TaMoN2 in P-3m1; PBE; volume 10.5 Å³/atom
HfZnO3 in R3c; PBE; lattice constant a 5.329 Å; lattice constant c 14.46 Å; density 8.176 g/cm³; mean distance to the nearest neighbour 2.018 Å; mean distance from Zn to its 3 nearest neighbours 2.006 Å
B2 CuPd(1 1 0) slab in Pm-3m, 10.5 Å thin film; PBE (remark: doubtful); density of states within about 0.2 eV of the Fermi level 0.659 states/eV per atom
KTO (KTaO3) in P4mm; SevenNet-l3i5 (machine-learned potential); volume 13.1 Å³/atom; vs experimental value: KTaO3 (Pm-3m): volume = 12.69 Å³/atom (298 K, diffraction)
K3CsP2O6F2 in Pmn21; SevenNet-0 (machine-learned potential); highest zone-centre vibration of the computed cell 1145 cm⁻¹
TaHfC2(10-10) slab in R-3m, 5.6 Å thin film; PET-OMAD-S (machine-learned potential); surface energy 3.92 J/m2
AgCo2 in I4/mmm; PET-OMat-S (machine-learned potential); volume 13.3 Å³/atom
TaTiCN in R3m, neutral point defect v_Ti, calculated in a cell of 28 atoms; r²SCAN; mean outward shift of the defect site's first shell of neighbours 0.074 Å; largest shift of a host atom 0.143 Å
RuMoSi(1 1 0) slab in F-43m, 10.2 Å thin film; r2SCAN+rVV10; density of states within about 0.2 eV of the Fermi level 0.556 states/eV per atom
YTaSi2 in Pmc21; MACE-MPA-0 (machine-learned potential); formation energy -0.53 eV/atom
molybdenum mononitride (MoN) in P63/mmc, (10-10) face, 9.8 Å thin film; BLYP; work function 4.26 eV; vs experimental value: MoN (phase not stated): work function = 5.33 eV (capacitor top electrode material)
Al4GaInN6 in Cm; PBE+D3; mean electron effective mass 0.26 m_e
CuCoAl2(1 1 0) slab in P4/mmm, 6.0 Å thin film; PBE; work function 4.70 eV
CeLaCl6 in P-6, neutral point defect La_i, calculated in a cell of 24 atoms; PBEsol (remark: doubtful: the moment doesn't fit the electron count, so bands are partly filled on this k-mesh); net spin moment of the cell 4.967 μB; largest spin moment on one atom 1.307 μB
ordered MgS0.5Se0.5(1 1 0) slab in P4/mmm, 8.0 Å thin film; r²SCAN; surface energy 0.43 J/m2
scandium aluminate (ScAlO3) in Cm; PBE; lattice constant a 11.86 Å; lattice constant b 3.058 Å; lattice constant c 6.372 Å; density 3.604 g/cm³; mean distance to the nearest neighbour 1.903 Å; β of the conventional cell 107.0 °; vs experimental value: ScAlO3 (perovskite, Pnma): density = 4.28 g/cm³